Calculated properties

Compound & Space group & Case & Theory & Remark & Result & experiment \\
\hline
trigonal ordered In$_{0.5}$Ga$_{0.5}$Sb & P3m1 & - & MS2 & - & volume per atom 31.3 Å^3/atom & - \\
PbRuAs2 & R3m & at 4 GPa & r2SCAN & - & calculated electronic band gap 0.00 eV & - \\
tetragonal Pb$_{5}$S$_{2}$Se$_{2}$Te & I-4m2 & - & PBE0 & doubtful: the cell's symmetry or starting geometry may have kept it from a lower structure & calculated smallest direct gap 1.619 eV & - \\
trigonal ScY$_{2}$N$_{3}$ & P-3m1 & - & MS2 & doubtful: it includes the strain energy of another functional's geometry & formation energy per atom -1.88 eV/atom & - \\
rhombohedral Al$_{2}$B$_{3}$N$_{5}$ & R3m & - & PBEsol & - & hole effective mass (harmonic mean over directions) 1.013 mₑ & - \\
Rb2Cs2PI & R-3m & - & PBE & - & theoretical density 2.932 g/cm3; average distance from each atom to its closest neighbor 3.556 angstrom; lattice parameter a 6.104 angstrom; c-axis lattice parameter 31.32 angstrom; average nearest-neighbor distance at the 8-coordinate I site 4.112 angstrom & - \\
trigonal ordered Ga$_{0.5}$Al$_{0.5}$Sb & P3m1 & - & PBEsol & - & volume per atom 29.0 Å^3/atom & - \\
tetragonal Ge$_{4}$C & I-4m2 & - & GFN1-xTB (tight binding) & - & modulus of rigidity (Hill average) 43.44 GPa; Hill Young's modulus E$_{H}$ 112.5 GPa; elastic constant C$_{11}$ 161.5 GPa; elastic constant C$_{12}$ 51.36 GPa; elastic constant C$_{13}$ 64.85 GPa; elastic constant C$_{33}$ 136.2 GPa & - \\
In5AlP6 & Cm & - & r2SCAN & - & volume per atom 24.7 Å^3/atom & - \\
YNbO4 & Cmmm & at 3 GPa & PBEsol & - & volume per atom 12.9 Å^3/atom & YNbO4 (C2/c) at ambient pressure: volume = 12.22 Å³/atom (diffraction) \\
CuPbO$_{2}$ & - & 2D sheet & PBEsol & doubtful & work function φ 3.97 eV & - \\
rhombohedral HgMgSeTe & R3m & - & PBE0@PBE & - & calculated smallest direct gap 1.669 eV & - \\
orthorhombic LaHfNO$_{2}$ & Pmma & - & MACE-MPA-0+D3(BJ) (machine-learned potential) & - & volume per atom 13.9 Å^3/atom & - \\
BaSrMg4Bi4 & P-3m1 & +2.4% uniaxial strain along [1-100] & PBE & - & lattice parameter a 4.967 angstrom; c-axis lattice parameter 16.27 angstrom; theoretical density 5.614 g/cm3; average distance from each atom to its closest neighbor 3.091 angstrom; minimum distance from Ba to its nearest neighbors 3.593 angstrom; longest Ba bond length in the first coordination shell 3.618 angstrom & - \\
monoclinic magnesium titanate (MgTiO$_{3}$) & C2/m & +2% biaxial strain in the (001) plane & PBE & - & volume per atom 11.6 Å^3/atom & unstrained MgTiO3 (R-3): volume = 10.25 Å³/atom (diffraction) \\
FeCuSbAs & P3m1 & - & PBE & - & calculated electronic band gap 0.00 eV & - \\